Q: What does DFT-r2SCAN give for Li2Fe2W3O12 (space group Pbcn)?
A: The bulk elastic modulus is 64 GPa.

Q: What does DFT-r2SCAN give for the Na$_3$OsO$_4$(OH)$_2$ (100) surface (space group P2$_1$/m)?
A: The ΔE$_{ads}$(H$_2$O) at a metal/metalloid cation site is -0.74 eV, the ΔE$_{ads}$(CO) at a metal/metalloid cation site is -0.21 eV and the CO adsorption energy minus H$_2$O adsorption energy on a metal/metalloid cation is 0.53 eV.

Task: estimate the DFT-r2SCAN result for the (20-1) surface of Zr2TiC2 (space group C2/m).
Answer: workfunction 3.37 eV

Task: estimate the DFT-r2SCAN result for Zr$_3$Co$_8$Cu (space group R-3m).
Answer: heat of formation -0.16 eV per atom

Q: What does r2SCAN+U give for MgW$_2$O$_6$ (space group Pmn2$_1$)?
A: The largest atom-resolved magnetic moment is 0.40 μ_B and the saturation magnetization is 0.00 T.

Task: estimate the DFT-r2SCAN result for Hf15WO32 (space group P1).
Answer: bulk elastic modulus 215 GPa

Q: What does DFT-PBEsol give for Fe$_3$Al$_2$Si$_3$ (space group P-1)?
A: The density is 5.32 g cm⁻³ and the decomposition energy (negative if stable) is -31 meV per atom.

Task: estimate the DFT-r2SCAN result for Pb$_3$HgNb$_2$O$_9$ (space group Cm).
Answer: calculated band-gap energy 2.08 eV

Q: What does r2SCAN+rVV10 give for TbSbTe (space group P4/nmm)?
A: The density is 8.10 g cm⁻³, the decomposition energy (negative if stable) is -91 meV per atom and the N(E$_F$) is 0.18 per eV per atom.

Task: estimate the DFT-r2SCAN result for Li$_5$Ni$_9$P$_7$ (space group P-6).
Answer: bulk elastic modulus 136 GPa

Q: What does DFT-r2SCAN give for MgB$_9$N (space group R-3m)?
A: The volume is 7.9 Å³/atom.
When it is measured, the volume is 7.96 Å³/atom (293 K, diffraction).

Task: estimate the r2SCAN+rVV10 result for (NO$_2$)$_8$Pd(AsF$_6$)$_7$F$_6$ (space group P-1) (remark: the magnetic order is undecided).
Answer: net magnetic moment μ 0.01 μ_B/atom

Task: estimate the r2SCAN+rVV10 result for the ordered Ge$_{0.5}$Si$_{0.5}$S$_2$ (110) surface (space group I-4) (remark: on (110), nearest to Ge and S).
Answer: dissociative chemisorption energy of H$_2$O with neighbouring fragments, using the run's exchange-correlation functional -0.45 eV

Task: estimate the r2SCANh result for Sn$_{24}$Ge$_7$O$_{37}$(SO$_3$) (space group P1).
Answer: volume 16.8 Å³/atom

Q: What does DFT-HSE06 give for Ag$_2$InGaTe$_2$Se$_2$ (space group C2)?
A: The calculated direct gap E$_g$^dir is 1.12 eV and the calculated band-gap energy (incl. SOC) is 0.93 eV.

Task: estimate the DFT-r2SCAN result for LiTmW$_2$O$_8$ (space group P2/c) (spin-paired calculation).
Answer: heat of formation -2.77 eV per atom

Q: What does DFT-r2SCAN give for Fe3Pt (space group Fm-3m)?
A: The heat of formation is -0.18 eV per atom.

Q: What does DFT-r2SCAN give for LaAsTe (space group Pnma)?
A: The volume is 28.9 Å³/atom.
When it is measured, the volume is 28.05 Å³/atom (153 K, diffraction).

Task: estimate the DFT-r2SCAN result for a V$_\text{Sn}$ (q = 0) center in MgRuSn$_2$ (space group Cmcm).
Answer: change in net magnetic moment per vacancy -0.59 μ_B

Task: estimate the DFT-r2SCAN result for SrNi$_4$Cu$_8$ (space group I4/mmm).
Answer: calculated band-gap energy 0.00 eV

Q: What does r2SCAN+U give for Ca$_2$FeAlO$_5$ (space group Ima2)?
A: The largest atom-resolved magnetic moment is 3.88 μ_B, the saturation magnetization is 0.00 T and the energetic preference for ferromagnetism over the lowest-lying alternative ordering is -222 meV per magnetic atom.

Q: What does DFT-r2SCAN give for a H$_\text{i}$ center in Sc$_3$Zr$_5$N$_8$ (space group R-3m)?
A: The H–host binding energy for a single guest atom is -1.52 eV, the effective volume of one added hydrogen atom is 2.8 Å3 and the change in total magnetic moment of the cell on adding one H atom is 0.00 μ_B.

Task: estimate the r2SCAN+rVV10 result for Tb$_{32}$ZnPo$_{31}$ (space group Pm-3m).
Answer: heat of formation -1.16 eV per atom

Q: What does G0W0 from r2SCAN (with r2SCAN's spin-orbit coupling added) give for ordered Ga$_{0.75}$Al$_{0.25}$P (space group I-42m)?
A: The smallest direct bandgap in single-shot GW (G₀W₀) with spin–orbit effects is 2.47 eV and the calculated energy of the minimum direct gap above E$_g$ in G₀W₀ with SO coupling is 0.04 eV.

Q: What does DFT-r2SCAN give for the (10-10) surface of Ba3MgSb2O9 (space group P63/mmc)?
A: The γ$_{surf}$ is 1.06 J/m2.

Q: What does r2SCAN+rVV10 give for IrMo$_7$Se$_{16}$ (space group P1)?
A: The net magnetic moment μ is 0.00 μ_B/atom.

Task: estimate the the study of doping limits (r2SCAN+rVV10, against HSE06's band edges) result for CuMgInTe$_3$ (space group Cm).
Answer: n-type pinning energy below the CBM 0.51 eV, VBM-referenced Fermi energy at the hole-doping limit 0.24 eV and doping limit (lesser of n-type and p-type) 0.24 eV

Q: What does the study of adsorption in HSE06+D4 (starting from r2SCAN+rVV10's structures) give for the BaSn$_3$O$_4$ (100) surface (space group P2$_1$/c) (slab: large)?
A: The E$_{ads}$(H) from HSE06+D4 is 0.70 eV.

Task: estimate the r2SCAN+U result for CaV$_4$O$_8$ (space group C2/m).
Answer: shear modulus of elasticity 45 GPa and Young's modulus E 116 GPa

Q: What does DFT-r2SCAN give for BaGd$_2$MgO$_5$ (space group Immm)?
A: The net magnetic moment μ is 0.00 μ_B/atom.

Task: estimate the r2SCANh result for Ag$_8$Hf$_3$Zr(PO$_4$)$_8$ (space group P-1).
Answer: heat of formation -2.29 eV per atom

Q: What does DFT-r2SCAN give for the Zn$_8$PbGe$_3$Si$_4$P$_{16}$ (001) surface (space group I-4)?
A: The γ$_{surf}$ is 0.99 J/m2.